DFT results

- ordered MnZr0.5Ti0.5O3 (space group R3), -1.5% (0001) biaxial strain: DFT-LDA maximum atom-resolved spin moment 4.154 μ_B, ΔE vs. the undeformed cell 5.378 meV/atom, ⟨σ_∥⟩ (tension positive) -5.107 GPa
- C1 N4 Zr5 (space group C2/m): DFT (PBE) DOS near E_F (about ±0.2 eV) 0.304 states/eV per atom
- LiScVS4 (space group P2/m): DFT (PBEsol) V-site bond length averaged over the 6 nearest neighbours 2.384 Å
- cubic CsSnCl3 (space group Pm-3m): DFT (PBEsol) orientationally averaged effective hole mass (harmonic average) 0.053 m_e, Hill shear modulus 10.92 GPa, aggregate Young's modulus Y (VRH) 28.75 GPa, elastic stiffness c11 60.15 GPa, elastic stiffness c12 9.14 GPa
- wurtzite InP (space group P63mc): DFT (PBE) theoretical density 4.596 g cm⁻³, mean nearest-neighbour distance 2.575 Å, a-axis length 4.201 Å, c-axis lattice parameter 6.892 Å, P-site bond length averaged over the 4 nearest neighbours 2.577 Å [experiment: InP (F-43m): density 4.79 g/cm³ (300 K); InP (P63mc): a = 4.142, c = 6.801 Å (nanostructure, X-ray diffraction)]
- hexagonal YAlO3 (space group P63/mmc), -2.4% uniaxial strain along [1-100], other dimensions held: MACE-MPA-0+D3(BJ) (machine-learned potential) ΔE vs. the undeformed cell 5.266 meV/atom, σ_uniaxial (tensile > 0) -6.024 GPa
- Al1 B2 N3 (space group Amm2): rev-vdW-DF2 m_e* 0.49 m_e
- C2 Mo1 Ta1 (space group Pmm2), constrained to the WMoC2 lattice: DFT (PBE) DOS near E_F (about ±0.2 eV) 0.584 states/eV per atom, average electron speed at the Fermi level 3.900 10⁵ m/s
- As1 Bi1 F12 Li2 (space group P-1), +1.6% (001) biaxial strain, out-of-plane dimension fixed: DFT (PBE) mean nearest-neighbour distance 1.916 Å, minimum distance from As to its nearest neighbors 1.768 Å, distance from arsenic to the furthest atom in its first coordination sphere 1.770 Å
- ordered Ca0.5Sr0.5MnO3 (space group P4/mmm): DFT (PBE) (remark: not the ground state) maximum atom-resolved spin moment 2.619 μ_B
- Bi4S3Te3, sheet: DFT (PBE) CBM depth below vacuum 4.85 eV
- Co1 Mn1 Ni6 (space group P4/mmm): DFT-LDA magnetization M 1.08 μB/atom
- chalcopyrite ZnSiP2, constrained to the ZnGeP2 lattice: GLLB-SC orientationally averaged effective hole mass (harmonic average) 0.293 m_e [experiment: unstrained ZnSiP2 (I-42d): hole mass 0.4 m_e (300 K, Hall effect)]
- A-type La2O3, uniaxial strain ε = +2% along [11-20]: DFT (PBEsol) a-axis length 3.892 Å, c-axis lattice parameter 6.008 Å, theoretical density 6.762 g cm⁻³, mean nearest-neighbour distance 2.409 Å, minimum distance from La to its nearest neighbors 2.354 Å, distance from lanthanum to the furthest atom in its first coordination sphere 2.739 Å [experiment: unstrained La2O3 (hP5, P-3m1): a = 3.94 Å; unstrained La2O3 (hexagonal, P-3m1): density 6.51 g/cm³ (X-ray)]
- LiCoPO4 (space group Pnma), +1.5% uniaxial strain along [010]: SevenNet-0 (machine-learned potential) atomic volume 10.3 Å3/atom [experiment: unstrained LiCoPO4 (Pnma): volume 10.16 Å³/atom (298 K, diffraction)]
- PbGe3 (space group P3m1): DFT (PBE) theoretical density 6.239 g cm⁻³, mean nearest-neighbour distance 2.576 Å, a-axis length 4.279 Å, c-axis lattice parameter 7.136 Å, Pb-site bond length averaged over the 4 nearest neighbours 2.717 Å
- Pt1 S2 (space group P-3m1), uniaxial strain ε = +3% along [1-100]: GFN1-xTB (tight binding) (remark: without LO-TO splitting) maximum zone-center phonon frequency (no LO-TO splitting) 451 1/cm [experiment: Pt1 S2 (P-3m1): highest zone-centre phonon 343 cm⁻¹ (film, Raman)]
- Mo1 Se8 Ti3 (space group P-6m2): GFN1-xTB (tight binding) (remark: doubtful: it relaxed to a cell whose proportions differ from the given one's by over 8%; without LO-TO splitting) maximum zone-center phonon frequency (no LO-TO splitting) 276 1/cm
- GeSnS2Se2, sheet, +1.2% uniaxial strain along a shortest lattice vector: r2SCAN meta-GGA computed E_g^dir 0.931 eV
- B2 AlNi: DFT (PBE) atomic volume 12.1 Å3/atom [experiment: volume 11.96 Å³/atom (diffraction)]
- PtNiSi (space group F-43m), at 10 GPa: DFT-LDA minimum optical phonon frequency ω_min at the Γ point (imaginary modes negative) 224.5 1/cm
- GaAlP2 (space group R3m): PET-OMat-S (machine-learned potential) bulk modulus B 78 GPa
- Li2 Mn1 S4 Sn1 (space group I-42m): DFT (PBEsol) maximum atom-resolved spin moment 4.051 μ_B
- O2 Te1 W1 (space group P4/mmm): r2SCAN meta-GGA DOS near E_F (about ±0.2 eV) 0.125 states/eV per atom
- Al1 As3 B2 (space group Amm2): rVV10 atomic volume 21.5 Å3/atom
- Cr1 O4 Ti1 (space group Pmn21), +1.5% shear, axes [010] and [001]: r2SCAN meta-GGA DOS near E_F (about ±0.4 eV) 0.158 states/eV per atom, spin polarization near E_F 100 %, maximum atom-resolved spin moment 1.757 μ_B
- As1 Ca1 In1 (space group P63/mmc): r2SCAN meta-GGA (remark: doubtful) DOS near E_F (about ±0.2 eV) 0.466 states/eV per atom
- Ca2 O6 Pb1 Zr1 (space group Fm-3m): DFT (PBE) (remark: doubtful) orientationally averaged effective hole mass (harmonic average) 1.616 m_e
- C3 Sn2 Zn2 (space group R3m): optB88-vdW DOS near E_F (about ±0.2 eV) 0.151 states/eV per atom
- ordered Sc0.8In0.2N (space group C2/m), uniaxially strained by -1.5% along [010], zero transverse strain: DFT (PBEsol) orientationally averaged effective hole mass (harmonic average) 0.505 m_e, ΔE vs. the undeformed cell 3.446 meV/atom, σ_uniaxial (tensile > 0) -6.548 GPa
- Hg3S2Te (space group C2), C2 order with 13% unlike pairs: PBE+D3(BJ) atomic volume 26.4 Å3/atom
- InGaO3 (space group Cm), +2% uniaxial strain along [010]: SevenNet-0 (machine-learned potential) atomic volume 12.9 Å3/atom [experiment: unstrained InGaO3 (P63/mmc): volume 11.42 Å³/atom (diffraction)]